Computed values

Crystal & Space group & Theory & Result & measured \\
\hline
Li & Fm-3m & rSCAN & isotropic Poisson ratio (VRH) 0.313 & Li (bcc, Im-3m): Poisson's ratio = 0.36 (polycrystal, derived from measured elastic moduli) \\
Co$_{2}$PtPd & #47 & DFT-PBE & isotropic Poisson ratio (VRH) 0.291; polycrystalline longitudinal elastic wave velocity v$_{l}$ 4.979 km s⁻¹; polycrystalline transverse sound velocity 2.701 km s⁻¹; Debye temperature Θ$_{D}$ from the average sound velocity 377.8 K & - \\
Au & Fm-3m & DFT-r2SCAN & isotropic Poisson ratio (VRH) 0.423; polycrystalline longitudinal elastic wave velocity v$_{l}$ 3.179 km s⁻¹; polycrystalline transverse sound velocity 1.161 km s⁻¹; Debye temperature Θ$_{D}$ from the average sound velocity 151.1 K & Poisson's ratio = 0.42 (fcc), longitudinal speed of sound = 3.24 km/s (approximate), transverse speed of sound = 1200 m/s (293 K, hard-drawn), Debye temperature = 165 K (fcc) \\
fcc Al & - & optB88-vdW & isotropic Poisson ratio (VRH) 0.373; polycrystalline longitudinal elastic wave velocity v$_{l}$ 5.949 km s⁻¹; polycrystalline transverse sound velocity 2.677 km s⁻¹; Debye temperature Θ$_{D}$ from the average sound velocity 351.9 K & Poisson's ratio = 0.346 (300 K), longitudinal speed of sound = 6.36 km/s (polycrystal, commercial purity foil, ultrasonic velocity), transverse speed of sound = 3080 m/s (mean value), Debye temperature = 428 K (low-temperature value) \\
Ga$_{3}$Te$_{4}$ & #227 & DFT (LDA) & isotropic Poisson ratio (VRH) 0.398 & - \\
Ag & #225 & DFT-PBE & isotropic Poisson ratio (VRH) 0.361; polycrystalline longitudinal elastic wave velocity v$_{l}$ 3.567 km s⁻¹; polycrystalline transverse sound velocity 1.662 km s⁻¹; Debye temperature Θ$_{D}$ from the average sound velocity 213.3 K & Poisson's ratio = 0.37 (fcc, annealed), longitudinal speed of sound = 3.65 km/s (isotropic), transverse speed of sound = 1610 m/s (298 K), Debye temperature = 215 K (fcc, 298 K) \\
rock salt HfN & #225 & DFT-r2SCAN & isotropic Poisson ratio (VRH) 0.258; polycrystalline longitudinal elastic wave velocity v$_{l}$ 6.096 km s⁻¹; polycrystalline transverse sound velocity 3.484 km s⁻¹; Debye temperature Θ$_{D}$ from the average sound velocity 510.9 K & Poisson's ratio = 0.25 (cubic), Debye temperature = 421 K (B1, calorimetric, computed per mole of metal atoms only, low-temperature specific heat) \\
face-centered cubic Sc & - & DFT-PBEsol & isotropic Poisson ratio (VRH) 0.296; polycrystalline longitudinal elastic wave velocity v$_{l}$ 5.293 km s⁻¹; polycrystalline transverse sound velocity 2.849 km s⁻¹; Debye temperature Θ$_{D}$ from the average sound velocity 330.4 K & Sc (P63/mmc): longitudinal speed of sound = 5.57 km/s, transverse speed of sound = 3.07 km/s; Sc (hcp, α, P63/mmc): Poisson's ratio = 0.279 (298 K); Sc (phase not stated): Debye temperature = 360 K (calorimetric, from low-temperature heat capacity) \\
ZnNi$_{3}$TiSiO$_{8}$ & #160 & DFT-PBEsol & isotropic Poisson ratio (VRH) 0.350; polycrystalline longitudinal elastic wave velocity v$_{l}$ 7.365 km s⁻¹; polycrystalline transverse sound velocity 3.538 km s⁻¹; Debye temperature Θ$_{D}$ from the average sound velocity 553.7 K & - \\
Ca3ZnO4 & P-43m & MACE-MPA-0 (machine-learned potential) & isotropic Poisson ratio (VRH) 0.358; polycrystalline longitudinal elastic wave velocity v$_{l}$ 5.797 km s⁻¹; polycrystalline transverse sound velocity 2.726 km s⁻¹; Debye temperature Θ$_{D}$ from the average sound velocity 357.4 K & - \\
fcc Rh & - & DFT-PBE & isotropic Poisson ratio (VRH) 0.252; polycrystalline longitudinal elastic wave velocity v$_{l}$ 6.257 km s⁻¹; polycrystalline transverse sound velocity 3.604 km s⁻¹; Debye temperature Θ$_{D}$ from the average sound velocity 491.9 K & Poisson's ratio = 0.26 (fcc, 298 K, annealed), longitudinal speed of sound = 6194 m/s, or 6.194 km/s (fcc), transverse speed of sound = 3470 m/s, Debye temperature = 478 K (from the low-temperature heat capacity, on a sample of 99.98% purity) \\
cubic perovskite KMnF$_{3}$ & - & DFT-PBE & isotropic Poisson ratio (VRH) 0.310; polycrystalline longitudinal elastic wave velocity v$_{l}$ 5.422 km s⁻¹; polycrystalline transverse sound velocity 2.846 km s⁻¹; Debye temperature Θ$_{D}$ from the average sound velocity 381.4 K & Poisson's ratio = 0.294 (perovskite, single crystal, 298 K, Hill average of single-crystal constants, ultrasonic pulse), longitudinal speed of sound = 5.581 km/s (cubic perovskite, 298 K, Hill average of single-crystal elastic constants, ultrasonic pulse), transverse speed of sound = 3.014 km/s (cubic perovskite, 298 K, Hill average of single-crystal elastic constants, ultrasonic pulse), Debye temperature = 418 K (295 K, from elastic constants) \\